First-principles data

formula & symmetry & case & method & remark & result & expt. \\
\hline
hexagonal FePdS$_2$ & P$\bar{6}$m2 & -3% axial strain in the [0001] direction & PBEsol & doubtful & net magnetic moment μ 0.00 μB/atom & - \\
monoclinic CuIn$_4$O$_7$ & C2/m & - & MACE-MPA-0 (machine-learned potential) & - & G$_{Hill}$ 28.85 GPa; polycrystalline Young's modulus (Hill) 79.13 GPa; VRH Poisson's ratio 0.371; v$_L$ (polycrystal) 4.775 km/s; aggregate shear-wave velocity V$_S$ 2.160 km/s; θ$_D$^el 299.4 K & - \\
orthorhombic SbTi$_5$ & Cmmm & - & HSE06 & doubtful: it includes the strain energy of another functional's geometry & heat of formation -0.27 eV atom⁻¹ & - \\
Mg2Al2Se5 & P-3m1 & +4.5% shear strain between [1-100] and [0001] & PBE0 & - & calculated direct gap E$_g$,dir 2.868 eV & - \\
triclinic Ag$_6$Au$_2$Mn & P$\bar{1}$ & - & vdW-DF-cx & - & calculated band gap E$_g$ 0.00 eV & - \\
CaAl2S4 & I422 & -0.8% uniaxial strain along [100] & GW (G0W0 from r2SCAN) & - & calculated direct gap E$_g$,dir 5.636 eV & unstrained CaAl2S4 (Fddd): band gap = 4.83 eV (single crystal, 13 K, optical absorption) \\
orthorhombic S$_4$VW & Cmm2 & - & rev-vdW-DF2 & - & heat of formation -0.99 eV atom⁻¹ & - \\
monoclinic LaO$_8$Ta$_2$Y & C2 & -1% isotropic strain within the (001) plane & r2SCAN & doubtful & effective mass of electrons 1.40 m_0 & - \\
tetragonal CdMoPt$_2$ & P4/mmm & - & PBEsol & - & DOS within ~0.4 eV of E$_F$ 0.550 states/eV per atom & - \\
AlIn2N2P & P3m1 & - & HSE06 & - & DOS within ~0.2 eV of E$_F$ 0.068 states/eV per atom & - \\
rhombohedral LiLuTe$_2$ & R$\bar{3}$m & - & PBEsol & - & heat of formation -1.24 eV atom⁻¹ & - \\
SiC2O4 & C2/c & - & LDA & - & calculated direct gap E$_g$,dir 1.612 eV & - \\
TiCo2Ni & I-4m2 & - & r2SCAN & doubtful & volume 11.7 Å3/atom & - \\
monoclinic CoIn$_3$Pd$_4$ & P2/m & +1.6% isotropic strain within the (001) plane & HSE12 & - & DOS within ~0.4 eV of E$_F$ 0.247 states/eV per atom; maximum site-projected spin moment 2.000 μ_B & - \\
monoclinic Al$_2$O$_7$Ti$_2$ & C2/c & under an applied pressure of 6 GPa & TPSS & doubtful & reciprocal of the direction-averaged inverse hole effective mass 2.925 m_0 & - \\
trigonal Nb$_2$Ti$_3$V$_4$ & P$\bar{3}$m1 & - & SevenNet-l3i5 (machine-learned potential) & doubtful: it relaxed to a cell whose proportions differ from the given one's by over 8% & bulk modulus B$_0$ 144 GPa & - \\